First-principles data

1. ruthenium trioxide (RuO<sub>3</sub>) (space group P6<sub>3</sub>22), point defect S<sub>O</sub>, 1 of 18 replaced: PBEsol+DMFT maximum PM-phase persistent d-shell moment 0.222 μB, highest instantaneous on-site magnetic moment of the d electrons 1.688 μB
2. Cu<sub>6</sub>ZnAl (space group P-6m2), point defect C<sub>i</sub><sup>0</sup>, supercell size: 24 atoms, reference: pure elements: BEEF-vdW (remark: doubtful: it includes the strain energy of another functional's geometry) energy of formation 3.28 eV
3. Ag<sub>8</sub>Ga (space group I4/mmm), (110) facet, 12.1 Å slab: DFT-PBEsol DOS near E<sub>F</sub> (about ±0.2 eV) 0.287 states/eV per atom
4. HfZrAg (space group I4mm), (110) facet, 11.3 Å slab: HISS (remark: doubtful: it includes the strain energy of another functional's geometry) E<sub>surf</sub> 2.10 J/m2
5. Ag<sub>2</sub>Cu<sub>7</sub> (space group C2/m), (100) facet, 10.4 Å slab: DFT-HSE06 workfunction 4.30 eV
6. CaMnNiP2 (space group I-4m2): DFT (LDA) cell volume per atom 13.6 Å³/atom
7. NbV<sub>3</sub>O<sub>10</sub> (space group P1): DFT-r2SCAN effective mass of electrons 1.85 m_0
8. Ga3AlN4 (space group Fmm2): DFT-HSE06 calculated largest eigenvalue gap in the neighborhood of the Fermi level 3.605 eV, calculated HOMO-LUMO energy gap ΔE<sub>HL</sub> 3.605 eV [lab value: Ga3AlN4 (alloy, P63mc): band gap = 3.95 eV (film, 106 nm, 300 K, spectroscopic ellipsometry)]
9. K4Ba4Hg4BiSb3 (space group P-43m): r2SCAN+D3(BJ) (remark: doubtful: it includes the strain energy of another functional's geometry) enthalpy of formation -0.80 eV per atom
10. HfAgAu7 (space group Fmm2): MACE-MPA-0 (machine-learned potential) enthalpy of formation -0.19 eV per atom
11. Al<sub>2</sub>MoO<sub>6</sub> (space group P4<sub>2</sub>/mnm): LAK hole eff. mass (directional harmonic avg.) 1.744 m_0
12. Mg2Ga (space group P63/mmc), In substituting for Mg, 1 in 36: WC DOS near E<sub>F</sub> (about ±0.4 eV) 0.376 states/eV per atom
13. GaAl2B2P2N3 (space group Cm): PET-MAD-S 1.6 (machine-learned potential) highest Gamma-point phonon wavenumber of the calculated cell 909.5 cm-1
14. 3R-ScCuO<sub>2</sub>, (11-20) facet, 6.4 Å slab: DFT-PBEsol E<sub>surf</sub> 1.05 J/m2
15. Nb<sub>10</sub>Ge<sub>7</sub> (space group P-31m), (10-11) facet, 8.4 Å slab: DFT-HSE06 (remark: doubtful: it includes the strain energy of another functional's geometry) E<sub>surf</sub> 1.98 J/m2
16. Hf<sub>3</sub>ZrMn<sub>2</sub>GaSb<sub>2</sub> (space group Amm2): HISS (remark: not the ground state; doubtful: it relaxed to a cell whose proportions differ from the given one's by over 8%) magnetic moment 0.79 μB per atom